CaF2 (Fm-3m) by r2SCAN0 (remark: without LO-TO splitting) => highest optical phonon frequency at Γ 334 cm-1; vs observed: highest zone-centre phonon 323 cm⁻¹ (fluorite, single crystal, 300 K, Raman spectroscopy)
cubic cadmium(II) telluride by r2SCAN+D3 (remark: without LO-TO splitting) => highest optical phonon frequency at Γ 140 cm-1; vs observed: highest zone-centre phonon 141 cm⁻¹ (Raman scattering)
T′-phase neodymium copper oxide by LAK (remark: without LO-TO splitting) => highest optical phonon frequency at Γ 502 cm-1; vs observed: highest zone-centre phonon 511 cm⁻¹ (tetragonal T' structure, single crystal, infrared reflectivity)
B2 caesium iodide by revPBE (remark: without LO-TO splitting) => highest optical phonon frequency at Γ 33 cm-1; vs observed: highest zone-centre phonon 63.71 cm⁻¹ (measured phonon dispersion)
tetragonal bismuth(III) oxybromide by revPBE (remark: it relaxed far from the starting structure; without LO-TO splitting) => highest optical phonon frequency at Γ 467 cm-1
α-gallium monotelluride by vdW-DF3-opt2 (remark: without LO-TO splitting) => highest optical phonon frequency at Γ 270 cm-1; vs observed: highest zone-centre phonon 283 cm⁻¹ (monoclinic layered, single crystal, 300 K, micro-Raman)
wolframite-type nickel tungsten oxide by DFT-LDA (remark: without LO-TO splitting) => highest optical phonon frequency at Γ 826 cm-1; vs observed: highest zone-centre phonon 887 cm⁻¹ (powder, Raman scattering)
bismuth tellurium iodide (P3m1, trigonal) by r2SCAN+D4 (remark: without LO-TO splitting) => highest optical phonon frequency at Γ 152 cm-1; vs observed: highest zone-centre phonon 150 cm⁻¹ (trigonal layered ambient-pressure phase, single crystal, polarised Raman spectroscopy)